Computed values

intermetallic MnFeNi$_{6}$ (space group P4/mmm), +2.4% biaxial strain in (001), no Poisson relaxation | DFT-PBE | mean nearest-neighbor separation: 2.537 angstrom | shortest Ni–neighbor distance in the first coordination shell: 2.528 angstrom | largest Ni–ligand distance in the first coordination shell: 2.610 angstrom
BN, sheet, +1.5% biaxial strain in its plane | MACE-MPA-0 (machine-learned potential) | strain energy: 9.784 meV per atom | avg. in-plane σ$_{2D}$ (tension > 0): 3.726 N/m
In4Te2SeS (space group Fmm2) | DFT-PBE | volume: 31.3 A^3/atom
ZnSnO2 (space group Pmm2) | rev-vdW-DF2 | formation energy per atom: -1.28 eV per atom
HfSnTe4, sheet | DFT-PBE | mean nearest-neighbor separation: 2.912 angstrom | thickness excluding van der Waals radii: 3.551 angstrom | unit-cell edge length a: 3.985 angstrom | unit-cell parameter b: 7.255 angstrom | average nearest-neighbor distance at the 3-coordinate Te site: 2.952 angstrom
Ge3 N8 Si3 (space group R3), (0001) biaxial strain, ε = -3.6% | HSE06@PBE | calculated band gap E$_{g}$: 4.64 eV
lanthanum ruthenium copper antimonide (La$_{2}$RuCuSb$_{4}$) (space group P$\bar{4}$m2), (100) biaxial strain, ε = +0.5% | DFT-PBE | volume: 25.6 A^3/atom
S2 Se1 Ti3 (space group P$\bar{6}$m2), -0.5% axial strain in the [0001] direction | DFT-PBE | volume: 15.6 A^3/atom
Ge1 N8 Si4 Sn1 (space group Pm) | DFT-PBE (remark: doubtful) | formation energy per atom: -0.57 eV per atom
strontium hafnium lead oxide (Sr$_{2}$HfPbO$_{6}$) (space group Fm$\bar{3}$m) | DFT-PBE (remark: doubtful) | hole effective mass (harmonic mean over directions): 1.286 m0
CsCl-type CsBr (space group Pm-3m) | GW (G0W0 from PBE) | calculated minimum direct band gap: 6.608 eV; vs lab value: band gap 7.3 eV
In2Ga3AlSb6 (space group Cm) | PET-MAD-S 1.6 (machine-learned potential) (remark: without LO-TO splitting) | ω$_{max}$(Γ): 314 1/cm
Ga6P5As (space group P3m1) | PW91 (remark: doubtful: it includes the strain energy of another functional's geometry) | formation energy per atom: -0.39 eV per atom
lead aluminum zirconium oxide (PbAl$_{2}$ZrO$_{6}$) (space group Imm2), (010) biaxial strain, ε = -1.5% | PBE+rVV10L | calculated minimum direct band gap: 3.217 eV
monoclinic Gd2O3 (space group C2/m), -1.2% biaxial strain in the (001) plane | DFT-PBEsol | magnetic moment: 2.80 Bohr magnetons per atom
ZrTi3O8 (space group Cm) | DFT-PBE | calculated band gap E$_{g}$: 2.83 eV
SnGe2CO8 (space group Cmm2) | PET-MAD-S 1.6 (machine-learned potential) (remark: doubtful: it relaxed to a cell whose proportions differ from the given one's by over 8%; without LO-TO splitting) | ω$_{max}$(Γ): 1548 1/cm
Ni (space group Fm-3m), spins alternating (001) planes | DFT (LDA) | magnetic moment: 0.00 Bohr magnetons per atom; vs lab value: Ni (fcc, Fm-3m): saturation moment per atom 0.606 μB (0 K)
CaNi2P2O8 (space group P-3) | DFT (r2SCAN) | maximum spin magnetic moment on a single atom: 1.710 Bohr magnetons
fcc Pt, +1.6% biaxial strain in (001), no Poisson relaxation | DFT-PBE | DOS within ~0.2 eV of E$_{F}$: 1.849 states/eV per atom | avg. Fermi velocity v$_{F}$: 4.159 10⁵ m/s | strain energy: 13.56 meV per atom | average in-plane stress (tensile positive): 7.929 GPa
indium scandium gallium oxide (In$_{2}$ScGaO$_{6}$) (space group P$\bar{6}$m2) | DFT-PBEsol | G$_{VRH}$: 67.27 GPa | Young's modulus (Voigt–Reuss–Hill average): 178.8 GPa | elastic tensor component C$_{11}$: 267.9 GPa | elastic tensor component C$_{12}$: 160.4 GPa | elastic tensor component C$_{13}$: 113.8 GPa
cesium magnesium bismuth hydride (CsMgBiH$_{6}$) (space group P3m1) | SevenNet-0 (machine-learned potential) | volume: 18.8 A^3/atom
WMoO6 (space group Pm), +2% biaxial strain in the (001) plane | PBE0@PBE | calculated band gap E$_{g}$: 3.96 eV
Al1 As1 Bi1 Sb1 (space group R3m) | DFT-PBEsol | unit-cell edge length a: 4.076 angstrom | unit-cell parameter c: 20.66 angstrom | volumetric mass density: 7.253 g/cm³ | mean nearest-neighbor separation: 2.865 angstrom
barium selenide (BaSe$_{2}$) (space group Cmcm) | DFT-PBEsol | volumetric mass density: 4.805 g/cm³ | mean nearest-neighbor separation: 2.732 angstrom | unit-cell edge length a: 5.466 angstrom | unit-cell parameter b: 12.10 angstrom | unit-cell parameter c: 6.173 angstrom | mean radius of the first coordination shell around the selenium site: 2.437 angstrom; vs lab value: BaSe2 (ThC2 type, C2/c): density 4.94 g/cm³ (X-ray diffraction)
NbMo2S3Se3 (space group P3m1) | GFN1-xTB (tight binding) (remark: doubtful: it relaxed to a cell whose proportions differ from the given one's by over 8%) | volume: 18.0 A^3/atom
intermetallic CaMg$_{2}$Bi$_{2}$ (space group P$\bar{3}$m1), uniaxial [1$\bar{1}$00] strain of +1%, laterally clamped | GW (G0W0 from PBEsol) | calculated minimum direct band gap: 0.952 eV
ScInAl2N4 (space group P-42m), on the lattice of ScGaAl2N4 | DFT-PBEsol | wavenumber of the lowest-lying optical phonon at the Brillouin zone centre (negative if imaginary): 158.5 1/cm | average high-frequency dielectric constant: 5.857 | n$_{avg}$ (long-wavelength limit, mean over directions): 2.420 | birefringence (n$_{e}$ − n$_{o}$): 0.060
gamma-AgI, starting from the I$\bar{4}$m2 structure | PBE+D3(BJ) | volume: 34.3 A^3/atom; vs lab value: volume 34.31 Å³/atom (diffraction)
intermetallic Ag$_{3}$CuAl$_{8}$ (space group C222), (001) biaxial strain, ε = +1.6% | DFT-PBE | DOS within ~0.4 eV of E$_{F}$: 0.348 states/eV per atom | average in-plane stress (tensile positive): 1.803 GPa
CuCo2Ge2 (space group Pmma) | DFT-PBE | volume: 13.0 A^3/atom
Pb4SeTe3 (space group R-3m), +1.2% biaxial strain in the (0001) plane | DFT (LDA) | strain energy: 1.860 meV per atom | average in-plane stress (tensile positive): 0.802 GPa